With DFT-PBE, we obtain for Pb2HfNbO6 in P4/mmm a V/N of 14.0 Å3/atom.

With DFT-PBEsol, we obtain for Al8As7Sb in Pm, monoclinic (remark: doubtful) an average electron effective mass of 0.15 m₀.

Calculations on CdSnO3 in R32, rhombohedral (+1.5% (0001) biaxial strain) with DFT-PBEsol yield a strain-induced change in total energy of 5.168 meV atom⁻¹ and a ⟨σ∥⟩ (tension positive) of 4.267 GPa.

Calculations on ZrTiTa2Ir4Si4 in Pm, monoclinic with DFT-PBE yield a near-Fermi-level density of states (DOS, window half-width ≈ 0.4 eV) of 0.504 states/eV per atom.

Calculations on TiWO5 in Pm, monoclinic with DFT-PBE yield a density ρ of 5.580 g cm⁻³, a mean distance to the closest neighbouring atom of 1.886 Å, an a-axis lattice constant of 3.816 Å, a b-axis length of 3.783 Å, a length of lattice vector c of 6.697 Å and a β (conventional cell) of 106.4 °.

With MS2, we obtain for In2AlPAs2 in Cm, monoclinic (8 GPa) a hole effective mass (harmonic mean over directions) of 0.209 m₀.

Calculations on Ca4BiAs in I4mm, tetragonal (0.5 GPa) with DFT-PBEsol yield a V/N of 29.0 Å3/atom.

With SevenNet-l3i5 (machine-learned potential), we obtain for SrCaZr2O6 in I-42m (+1% uniaxial strain along [001]) a strain-induced change in total energy of 1.297 meV atom⁻¹ and a σ_uniaxial (tensile > 0) of 2.933 GPa.

With GFN1-xTB (tight binding), we obtain for Sn4SiGe5 in Imm2, orthorhombic (ε_[010] = +1.5%, uniaxial) a V/N of 27.3 Å3/atom.

With DFT-r2SCAN, we obtain for Pb2Se2VO8Cl in P2_1, monoclinic (strained +0.75% in shear between [010] and [100]) a mean distance to the closest neighbouring atom of 1.905 Å, a distance from oxygen to the closest atom in its first coordination shell of 1.636 Å and a distance from O to its farthest first-shell neighbor of 1.974 Å.

Calculations on PtNi3SiGe3 in Pm (-1.6% biaxial strain in the (001) plane) with DFT-PBEsol yield a near-Fermi-level density of states (DOS, window half-width ≈ 0.2 eV) of 0.334 states/eV per atom, a strain-induced change in total energy of 5.552 meV atom⁻¹ and a ⟨σ∥⟩ (tension positive) of -4.032 GPa.

Calculations on TmCrSb2Bi in Pbcm, orthorhombic with DFT-PBE yield an E_f of -0.29 eV atom⁻¹.

Calculations on CoIr3Si4 in Pm with PET-OMat-S (machine-learned potential) yield a bulk elastic modulus of 206 GPa.

As measured, Si (phase not stated) has a band gap of 1.17 eV (near 0 K). With HSEsol, we obtain for bct Si in I4/mmm (remark: doubtful: the step to a band edge, which was taken from another method's bands, may not hold here) a calculated electronic band gap of 0.70 eV.

With DFT-PBEsol, we obtain for ScNaF4 in R-3m, rhombohedral (remark: doubtful) a hole effective mass (harmonic mean over directions) of 2.658 m₀.

Calculations on ZrTaCo6Al4 in Pmm2, orthorhombic with DFT-PBE yield a V/N of 13.0 Å3/atom.

With SevenNet-l3i5+D3(BJ) (machine-learned potential), we obtain for LaOBiTe2 in P4/nmm, tetragonal an E_f of -1.59 eV atom⁻¹.

Calculations on AlB5As6 in Amm2, orthorhombic (0.5 GPa) with GFN1-xTB (tight binding) yield a V/N of 17.1 Å3/atom.

Calculations on AlMn in Pm-3m, cubic with RPBE (remark: not the ground state) yield a calculated electronic band gap of 0.00 eV.

As measured, NiMn (Pm-3m) has a volume of 13.23 Å³/atom (diffraction). With DFT-PBE, we obtain for B2 NiMn a V/N of 12.5 Å3/atom.

Calculations on FeCo2Ni in Cmmm, orthorhombic (-0.5% (001) biaxial strain) with DFT-PBE yield an a-axis lattice constant of 4.970 Å, a b-axis length of 7.101 Å, a length of lattice vector c of 2.498 Å, a density ρ of 8.755 g cm⁻³, a mean distance to the closest neighbouring atom of 2.485 Å and a distance from iron to the closest atom in its first coordination shell of 2.485 Å.

Calculations on AgCdInSb2 in Cmc2_1, orthorhombic with PET-MAD-S 1.6 (machine-learned potential) (remark: doubtful: it relaxed to a cell whose proportions differ from the given one's by over 8%) yield a V/N of 26.9 Å3/atom.

With DFT-PBEsol, we obtain for In4BrClI2 in Cm (at 1 GPa) a distance from In to its farthest first-shell neighbor of 3.672 Å and a relative change in volume ΔV/V0 of -4.176 %.

Calculations on Co5Ni2Cu in P3m1, trigonal with DFT (LDA) yield an E_f of 0.02 eV atom⁻¹.

Calculations on a two-dimensional (2D) nanosheet of Bi2Al2As3Br3 with HSE06@PBE (remark: doubtful) yield an ionisation energy of 5.50 eV.

Calculations on Ir3Ge7 in Im-3m, cubic with DFT-PBEsol yield a V/N of 16.3 Å3/atom.

With SevenNet-l3i5 (machine-learned potential), we obtain for Y2ScGaN4 in I4/mmm, tetragonal an E_f of -1.21 eV atom⁻¹.

With DFT-PBEsol, we obtain for TiNbCo4 in F-43m, cubic (-1.5% (110) biaxial strain) a V/N of 11.7 Å3/atom.

With DFT-PBEsol, we obtain for LiBiCr4O8 in I-4m2, tetragonal a maximum spin magnetic moment on a single atom of 2.689 μB.

Experimentally, unstrained CdTe (F-43m) has a hole mass of 0.72 m_e. Calculations on zinc-blende CdTe (ε_[110] = +1.2%, uniaxial) with revPBE yield a hole effective mass (harmonic mean over directions) of 0.167 m₀.

With HSE06@PBE, we obtain for SiGe in Imm2, orthorhombic a calculated smallest valence-to-conduction band gap at the same k-point of 1.690 eV.

With DFT-PBE, we obtain for Te3MoO12 in Im-3m a calculated smallest valence-to-conduction band gap at the same k-point of 0.405 eV.